Calculated properties

Compound & Symmetry & Method & Result & experiment \\
\hline
hexagonal PaMoBe₄ & No. 187 & rev-vdW-DF2 & net spin moment 0.00 μ_B/atom & - \\
Y3BiTe6 & Pm & PBE & calculated E_g 1.24 eV & - \\
hexagonal LiLuTl & No. 194 & r2SCAN & atomic volume 22.3 A^3/atom & - \\
monoclinic Y₂Cl₃ & No. 12 & r2SCAN+rVV10 & net spin moment 0.00 μ_B/atom & - \\
hexagonal ThAuSi & No. 194 & r2SCAN & atomic volume 22.3 A^3/atom & ThAuSi (P-6m2): volume 21.81 Å³/atom (diffraction) \\
tetragonal Mg₂BeP₂ & No. 142 & r2SCAN & atomic volume 17.6 A^3/atom & - \\
trigonal Bi₄SnTe₄ & No. 164 & HSE06 & mass per unit volume 7.78 g/cm³; energy relative to competing phases 7 meV per atom & Bi4SnTe4 (trigonal): density 8.055 g/cm³ (calculated from X-ray lattice parameters) \\
LiNbO3-type FeTiO₃ & - & r2SCAN+rVV10 & maximum atomic magnetic moment μ_max 3.40 μ_B; magnetisation μ_0M 0.00 T & FeTiO3 (ilmenite, R-3): ordered moment 4 μB (for Fe) \\